YbRhIn5 (P4/mmm): theory against experiment

Lattice constant a
- calculated, DFT-r2SCAN: 4.617 Å
- expt.: 4.595 Å (diffraction)
- expt.: 4.604 Å (single crystal, single-crystal X-ray diffraction)

Lattice constant c
- calculated, DFT-r2SCAN: 7.452 Å
- expt.: 7.442 Å (diffraction)

Volume
- calculated, DFT-r2SCAN: 22.73 Å³/atom
- expt.: 22.45 Å³/atom (diffraction)